Compound; Space group; Case; Method; Remark; Result; expt.
Be₂BO₃F; R3̄c, No. 167; -; DSH; -; "calculated widest DOS gap near the Fermi level E_F 11.29 eV; calculated energy separation between the highest filled and lowest empty states 11.29 eV"; -
lithium strontium selenide (Li₂SrSe₂); P3̄m1, No. 164; neutral native Sr interstitial, 30-atom cell; vdW-DF2; -; "calculated widest DOS gap near the Fermi level E_F 3.046 eV; calculated energy separation between the highest filled and lowest empty states 0.000 eV"; -
ZnAg₂SiS₄; Pc, No. 7; Ge incorporated on the Si sublattice, 1 in 4; DD-RSH-CAM; -; "calculated widest DOS gap near the Fermi level E_F 3.321 eV; calculated energy separation between the highest filled and lowest empty states 3.321 eV"; undoped ZnAg2SiS4 (Pc): optical gap = 3.28 eV
Ga₇InSe₅S₃; P3m1, No. 156; neutral native Ga interstitial, 48-atom cell; r²SCAN+D3(BJ); doubtful; calculated widest DOS gap near the Fermi level E_F 1.202 eV; -
Ge₂N₂O; Cm, No. 8; Ir incorporated on the Ge sublattice, 1 in 12; r²SCAN; -; "calculated widest DOS gap near the Fermi level E_F 0.952 eV; calculated energy separation between the highest filled and lowest empty states 0.952 eV"; -
lead aluminum titanium oxide (PbAl₂TiO₆); C2/c, No. 15; -; r²SCAN; -; "calculated widest DOS gap near the Fermi level E_F 3.858 eV; calculated energy separation between the highest filled and lowest empty states 3.858 eV"; -
CuLa₂SbS₅; Ima2, No. 46; Bi incorporated on the Sb sublattice, 1 in 4; rev-vdW-DF2; -; "calculated widest DOS gap near the Fermi level E_F 1.460 eV; calculated energy separation between the highest filled and lowest empty states 1.460 eV"; undoped CuLa2SbS5 (Ima2): band gap = 2.06 eV
NiO; R-3m; Nb substituting for Ni, 1 in 26; r²SCAN; doubtful: the cell isn't fully relaxed; "calculated widest DOS gap near the Fermi level E_F 2.106 eV; calculated energy separation between the highest filled and lowest empty states 0.000 eV"; undoped NiO (R-3m): band gap = 4.0 eV (powder, O K-edge x-ray emission and absorption)